DFT results

Within r2SCAN+rVV10, orthorhombic LiBa₃BiTe₂ [Cmce, orthorhombic] is found to have an atomic volume of 38.7 Å3/atom. triclinic Ba₆Sr₄V₆O₂₅ [P1, triclinic] was studied in HSE06, where its calculated minimum direct energy gap equals 3.73 eV. Within the study of adsorption in BEEF-vdW (on RPBE's structures), the (0 0 1) surface plane of tetragonal NaNb₄O₅Cl [P4/mmm, tetragonal] is found to have a BEEF-vdW ensemble standard deviation of the CO adsorption energy of 0.15 eV. Within r2SCAN, CoGa5O9 [P-1] is found to have a calculated band-gap energy of 2.02 eV. rhombohedral Li₂Ca₂MgSn₂Te₆ [R-3m, rhombohedral] was studied in r2SCAN+rVV10, where its density equals 4.94 g/cc and its cohesive energy E_c equals 3.49 eV/atom. rhombohedral Bi₆O₈Te [R-3, rhombohedral] was studied in r2SCAN, where its formation enthalpy equals -1.14 eV/atom. Within r2SCAN+rVV10, Mg2SnSe2I2 [R-3m] is found to have a density of 4.88 g/cc, an E_hull (compound itself excluded from the hull) of 49 meV per atom and a cohesive energy E_c of 3.23 eV/atom. Within HSE06, triclinic Mg₂HfSn₃I₁₄ [P1, triclinic] is found to have a calculated band-gap energy of 2.53 eV. Ca4ZnO5 [I4] was studied in r2SCANh, where its calculated minimum direct energy gap equals 4.84 eV, its density equals 3.91 g/cc and its E_hull (compound itself excluded from the hull) equals 63 meV per atom. Within r2SCAN+rVV10, triclinic ZnSn₂Se₅ [P-1, triclinic] is found to have a net magnetic moment μ of 0.00 Bohr magnetons per atom. Within r2SCAN, trigonal Zr₆Sn₁₆TaMoO₄₈ [P-31m, trigonal] is found to have an elastic shear modulus of 102 GPa and an E-modulus of 261 GPa. Within r2SCAN, orthorhombic Sr₂BN₂F [Pnma, orthorhombic] is found to have a density of 3.89 g/cc, an E_hull (compound itself excluded from the hull) of 40 meV per atom and a cohesive energy E_c of 5.37 eV/atom. Experiment gives Sr2BN2F (orthorhombic) a density of 3.933 g/cm³ (X-ray density). Cd4TeSe3 [P-43m] was studied in HSE06+D3, where its atomic volume equals 29.1 Å3/atom. Within r2SCAN+rVV10, tetragonal Sr₂Ag₂SeSF₂ [P4/nmm, tetragonal] is found to have a density of 5.86 g/cc, an E_hull (compound itself excluded from the hull) of 2 meV per atom and a cohesive energy E_c of 4.51 eV/atom. Within r2SCAN, Zr2NbSi2 [Cmmm] is found to have a density of 6.25 g/cc, an E_hull (compound itself excluded from the hull) of 55 meV per atom, a cohesive energy E_c of 6.29 eV/atom and a density of states at the Fermi level of 0.42 per eV per atom. tetragonal Fe2B [I4/mcm] was studied in r2SCAN, where its maximum atomic magnetic moment μ_max equals 2.46 μB, its μ_0M equals 1.97 T, its absolute spin polarisation at the Fermi level equals 58 % and its magnetic energy difference ΔE = E_other − E_FM (lowest-energy other order) equals 164 meV per magnetic atom. Measurements on it find an ordered moment of 1.9 μB (tetragonal CuAl2-type, for Fe) and a saturation magnetisation of 1.51 T (293 K).